wurtzite zinc telluride (space group P6$_{3}$mc) (under +2.4% shear between [11$\bar{2}$0] and [0001]) was studied in DSH, where its calculated smallest direct gap equals 2.505 eV. As measured, ZnTe (P63mc) has a band gap of 2.3 eV (nanostructure, micro-photoluminescence of single nanowires at room temperature). orthorhombic HgCd$_{4}$SSe$_{4}$ (space group Imm2) was studied in PBEsol (remark: doubtful: the gap is so narrow that the bands may be inverted), where its mean electron mass equals 0.03 electron masses. Bi1 Cs2 I6 In1 (space group R-3, rhombohedral) was studied in r²SCAN, where its volume equals 49.4 Å³ per atom. Within AM05, rhombohedral Pb$_{2}$HgSnSe$_{4}$ (space group R$\bar{3}$m) (remark: doubtful: the gap is so narrow that the bands may be inverted) is found to have a mean electron mass of 0.12 electron masses. hexagonal ZrAuCu (space group P$\bar{6}$m2) was studied in EAM (force field), where its elastic constant C44 equals 19.00 GPa, its Poisson's ratio (Hill average) equals 0.403, its longitudinal speed of sound in a polycrystal equals 3.734 km/s, its transverse speed of sound in a polycrystal equals 1.507 km/s and its elastic Debye temperature equals 194.8 K. Within LDA, rhombohedral Ti$_{2}$Pt$_{2}$GeSn (space group R3m) is found to have an energy of formation of -0.88 eV per atom. Within r²SCAN, rhombohedral Pb$_{2}$Cd$_{2}$S$_{3}$Se (space group R$\bar{3}$m) (under +2.4% shear between [1$\bar{1}$00] and [0001]) (remark: without LO-TO splitting) is found to have a top optical phonon of 252 cm⁻¹. MnInAl (space group P42/mmc) was studied in AM05 (remark: not the ground state), where its net moment equals 0.51 μB per atom. Within LDA, SnSiSSe3 (space group P3m1) (remark: doubtful: it includes the strain energy of another functional's geometry) is found to have an energy of formation of -0.35 eV per atom. cubic MgLaYAl (space group F$\bar{4}$3m) was studied in r²SCAN, where its lattice constant a equals 7.567 Å, its density equals 4.278 g/cm³ and its mean distance to the nearest neighbour equals 3.277 Å. CuIn2SnBi (space group P3m1) (on the lattice of AuIn2SnBi) was studied in r²SCAN, where its lowest optical phonon at the zone centre (negative if imaginary) equals 30.90 cm⁻¹. rhombohedral In$_{3}$Ga$_{2}$Al$_{2}$Sb$_{7}$ (space group R3m) was studied in PBEsol, where its lowest optical phonon at the zone centre (negative if imaginary) equals 22.44 cm⁻¹. Within r²SCAN, NbVC (space group P4/nmm) is found to have a density of 7.075 g/cm³, a mean distance to the nearest neighbour of 2.054 Å, a lattice constant a of 3.167 Å, a lattice constant c of 7.296 Å and a mean distance from the V site to its first shell of neighbours of 1.992 Å. Within LDA, AuAgCl6 (space group R-3) (-1.5% biaxial strain in the (0001) plane, other dimensions held) (remark: without LO-TO splitting) is found to have a top optical phonon of 314 cm⁻¹. tetragonal Zr$_{3}$Au$_{2}$Cd (space group P4/mmm) was studied in PBEsol (remark: without LO-TO splitting), where its top optical phonon equals 177 cm⁻¹. orthorhombic In$_{3}$Al$_{2}$P$_{4}$Sb (space group Imm2) was studied in HSE06, where its lattice constant a equals 4.125 Å, its lattice constant b equals 4.152 Å, its lattice constant c equals 29.32 Å, its density equals 4.260 g/cm³, its mean distance to the nearest neighbour equals 2.491 Å and its shortest distance from In to its first shell of neighbours equals 2.546 Å. tetragonal Fe$_{4}$PdPt$_{3}$ (space group I4/mmm) was studied in PET-OMat-S (machine-learned potential), where its energy of formation equals -0.20 eV per atom. Within Stillinger-Weber (force field), rhombohedral HgZn$_{3}$S$_{3}$Se (space group R3m) is found to have a bulk modulus of 82 GPa. Within HSE03, monoclinic Y$_{2}$MoWO$_{8}$ (space group C2) (remark: doubtful: the cell and its end members may not have kept one structure) is found to have an energy of mixing from YWO4 and YMoO4 in the C2/c structure of -46.26 meV/atom. monoclinic Ag$_{2}$N$_{2}$C$_{2}$SO (space group Pm) was studied in LDA, where its calculated band gap equals 1.84 eV. Within HSE06, CdMg3O4 (space group P-4m2) is found to have a bulk modulus of 120 GPa. hexagonal Ti$_{3}$ZnGa$_{3}$Ge$_{2}$ (space group P$\bar{6}$2m) was studied in rSCAN, where its density of states within about 0.2 eV of the Fermi level equals 0.546 states/eV per atom. Within r²SCAN, tetragonal LaGe$_{2}$NbO$_{8}$ (space group I$\bar{4}$) is found to have a hole mass (harmonic mean over directions) of 1.425 m_e. hexagonal Cu$_{6}$SnGe (space group P$\bar{6}$m2) was studied in SevenNet-0 (machine-learned potential), where its energy of formation equals 0.01 eV per atom. SrSn2S3 (space group I4/mmm) was studied in HSE06 (remark: doubtful), where its calculated band gap equals 0.52 eV. orthorhombic Ca$_{6}$Cu$_{2}$AuBi$_{3}$ (space group Immm) was studied in PBEsol, where its shear modulus (Hill average) equals 25.96 GPa, its Young's modulus (Hill average) equals 65.09 GPa, its highest zone-centre vibration of the computed cell equals 194.7 cm⁻¹, its energy of mixing from Ca2AuBi and Ca2CuBi in the Fm-3m structure equals -0.158 meV/atom, its Poisson's ratio (Hill average) equals 0.254 and its longitudinal speed of sound in a polycrystal equals 3.510 km/s. Within HSE06, LaTi2AlC (space group P4/mmm) (remark: doubtful: the cell and its end members may not have kept one structure) is found to have an energy of mixing from Ti3AlC and La3AlC in the Pm-3m structure of 388.6 meV/atom. β-vanadia (under biaxial strain of +2.4% in the (001) plane, other dimensions fixed) was studied in HSE06+D3(BJ), where its calculated band gap equals 2.96 eV. Experiment gives unstrained V2O5 (Pmmn) a band gap of 2.23 eV. Within PET-MAD-S 1.6 (machine-learned potential), orthorhombic YHfZr$_{2}$ (space group Cmmm) is found to have an energy of formation of 0.13 eV per atom. Within vdW-DF-cx, trigonal NiSe$_{2}$ (nickel diselenide) (space group P$\bar{3}$m1) ((0001) biaxial strain, ε = +1.2%) is found to have a volume of 18.4 Å³ per atom. In the lab, unstrained NiSe2 (Pa-3) shows a volume of 17.67 Å³/atom (diffraction). Within MACE-MPA-0 (machine-learned potential), CuAu-ordered copper indium disulfide ((100) biaxial strain, ε = +3%) is found to have an energy relative to the unstrained cell of 13.25 meV/atom and a mean in-plane stress, positive in tension of 3.172 GPa. hexagonal SrHOCl (space group P6$_{3}$mc) was studied in PBEsol, where its lowest optical phonon at the zone centre (negative if imaginary) equals 43.19 cm⁻¹, its mean electronic relative permittivity equals 2.854, its long-wavelength refractive index (mean over directions) equals 1.689 and its birefringence (extraordinary less ordinary index) equals -0.023.